Simulation summary

AlGa2N3 (Cc, no. 9), -1% [100] uniaxial strain; PBEsol; theoretical E_g^dir: 2.453 eV [experiment: AlGa2N3 (alloy, P63mc): band gap = 4.09 eV (film, photoluminescence peak)]
MgMnO3 (I4/mcm); PBE; theoretical E_g^dir: 0.491 eV
ordered SnS0.5Se1.5 (Pm, no. 6); PBE+D3(BJ); theoretical E_g^dir: 0.735 eV
Pb2Bi2Se5 (P-3m1, no. 164); GW (G0W0 from PBE); theoretical E_g^dir: 0.597 eV